Calculated properties

(010) orthorhombic ordered PbSe0.5Te0.5 surface [No. 31], 12.6 Å thick by r2SCAN (remark: doubtful: the cells may differ in a second way, such as a distortion that only some of them made, so their differences needn't come from the stated change) -> calculated smallest direct gap 0.960 eV [experiment: bulk PbSe0.5Te0.5 (alloy, Fm-3m): band gap = 0.3 eV (300 K, optical gap)]
LiCl2 [P-1], (100) surface, 14.0 Å film by HSE06 -> calculated smallest direct gap 4.271 eV